DFT results

Calculations on TaNbC2 in P4/mmm with PBE yield a DOS within ~0.2 eV of E_F of 0.336 states/eV per atom and an average Fermi velocity of 8.544 10⁵ m/s.

Experiment gives Ti (P63/mmc) at ambient pressure a shear modulus of 44 GPa, a Young's modulus of 116 GPa (ultrasonic pulse-echo) and a C11 of 162.4 GPa (single crystal). Experiment gives Ti (hcp, P63/mmc) at ambient pressure a C12 of 92 GPa. Calculations on α-Ti in P6₃/mmc (at 15 gigapascals) with PBEsol yield a DOS within ~0.2 eV of E_F of 0.971 states/eV per atom, an average Fermi velocity of 2.734 10⁵ m/s, a shear modulus (VRH average) of 44.71 GPa, a Young's modulus (Voigt–Reuss–Hill average) of 123.2 GPa, an elastic modulus C11 of 229.3 GPa and an elastic modulus C12 of 142.3 GPa.

Measurements on unstrained Nb (Im-3m) find a plasma energy of 7.21 eV (from infrared Drude fit, optical), a plasma energy of 7.91 eV (from infrared Drude fit, optical) and a product of resistivity and mean free path of 3.7 10⁻¹⁶ Ω m² (the empirical constant of Goodman and Kuhn). Calculations on Nb in Im-3m (-1.5% biaxial strain in the (001) plane) with optB86b-vdW yield a DOS within ~0.2 eV of E_F of 1.477 states/eV per atom, an average Fermi velocity of 5.685 10⁵ m/s, an intraband plasma frequency ω_p (isotropic average) of 9.500 eV, an in-plane Drude plasma frequency of 9.581 eV, an unscreened plasma frequency along c of 9.336 eV and a bulk resistivity × MFP, directional mean of 3.781 10⁻¹⁶ Ω m².

With PBE, we obtain for YNi₂Si₂ in I4/mmm a DOS within ~0.2 eV of E_F of 0.632 states/eV per atom.

With WC, we obtain for Heusler HfNi₂Al (lattice parameters set to HfNi₂Ga values) a DOS within ~0.2 eV of E_F of 0.708 states/eV per atom, an average Fermi velocity of 3.951 10⁵ m/s and a largest on-site spin moment of 0.000 μ_B.

Calculations on kotulskite (PdTe) (under biaxial strain of +1.5% in the (0001) plane) with PBEsol yield a DOS within ~0.2 eV of E_F of 0.508 states/eV per atom, an average Fermi velocity of 6.011 10⁵ m/s, an intraband plasma frequency ω_p (isotropic average) of 6.064 eV, an in-plane Drude plasma frequency of 5.599 eV, an unscreened plasma frequency along c of 6.900 eV and a bulk resistivity × MFP, directional mean of 9.436 10⁻¹⁶ Ω m².

Calculations on AgNi₂Sn in Fm3̄m with PBEsol yield a DOS within ~0.2 eV of E_F of 0.549 states/eV per atom, an average Fermi velocity of 6.315 10⁵ m/s, a shear modulus (VRH average) of 35.22 GPa, a Young's modulus (Voigt–Reuss–Hill average) of 98.37 GPa, an elastic modulus C11 of 168.9 GPa and an elastic modulus C12 of 153.2 GPa.

With r²SCAN, we obtain for HfTaC₂ in P4/nmm (lattice parameters set to HfZrC₂ values) (remark: doubtful) a DOS within ~0.2 eV of E_F of 0.282 states/eV per atom.

With PBE, we obtain for HfTi₃N₄ in P4/mmm a DOS within ~0.2 eV of E_F of 0.408 states/eV per atom.

Calculations on 3R-CaSi2 in R-3m (-1.2% uniaxial strain along [11-20]) with r²SCAN yield a DOS within ~0.2 eV of E_F of 0.187 states/eV per atom, an average Fermi velocity of 4.028 10⁵ m/s, an intraband plasma frequency ω_p (isotropic average) of 2.136 eV, a bulk resistivity × MFP, directional mean of 49.64 10⁻¹⁶ Ω m², an E(ε) − E(0) of 1.263 meV atom⁻¹ and a uniaxial stress (tension positive) of -1.546 GPa.

With PBEsol, we obtain for TaGeSi in P4/nmm (on the lattice of WGeSi) a DOS within ~0.2 eV of E_F of 0.257 states/eV per atom, an intraband plasma frequency ω_p (isotropic average) of 5.797 eV, an in-plane Drude plasma frequency of 6.141 eV, an unscreened plasma frequency along c of 5.038 eV, a bulk resistivity × MFP, directional mean of 12.63 10⁻¹⁶ Ω m² and a ρλ perpendicular to the c-axis of 11.62 10⁻¹⁶ Ω m².

With r²SCAN, we obtain for CdIn in Fd-3m a DOS within ~0.2 eV of E_F of 0.389 states/eV per atom and an average Fermi velocity of 12.05 10⁵ m/s.

In the lab, unstrained K (Im-3m) shows a plasma energy of 3.84 eV (300 K, extrapolated from infrared, Drude fit from infrared). With r²SCAN, we obtain for K in Im-3m (+1% uniaxial strain along [110]) a DOS within ~0.2 eV of E_F of 0.701 states/eV per atom, an average Fermi velocity of 8.984 10⁵ m/s, an intraband plasma frequency ω_p (isotropic average) of 4.249 eV, a bulk resistivity × MFP, directional mean of 22.86 10⁻¹⁶ Ω m², an E(ε) − E(0) of -0.265 meV atom⁻¹ and a uniaxial stress (tension positive) of -0.024 GPa.

Calculations on shandite-type Ni₃Sn₂S₂ (at 5 gigapascals) with PBEsol yield a DOS within ~0.2 eV of E_F of 0.488 states/eV per atom.

With PBE, we obtain for LiCu2P2 in I4/mmm a DOS within ~0.2 eV of E_F of 0.203 states/eV per atom.

With LDA, we obtain for NaTiS2 in R-3m a DOS within ~0.2 eV of E_F of 0.599 states/eV per atom and an average Fermi velocity of 3.216 10⁵ m/s.